formula	space group	method	remark	result	experiment
ScSbS3	No. 11	r²SCAN+rVV10	-	rigidity modulus 19 GPa; modulus of elasticity 49 GPa	-
CaBa2B6O12	No. 148	DFT-HSE06	-	calculated band gap Eg 6.96 eV	optical gap = 6.97 eV (single crystal, UV transmission cutoff)
NdFe2Al	Pmma	r²SCAN+DMFT at 600 K with a fixed double counting	4f levels left out; 4f moments left out	magnetic-ion share of the DMFT DOS at the gap edge where that share is smaller (0 if gapless or if a wide band sets the gap) 0.00 %; mean persistent Fe moment (DMFT) 1.35 Bohr magnetons	-
(0001) 1T-vanadium disulfide surface	-	r²SCAN+rVV10	-	workfunction 5.76 eV	-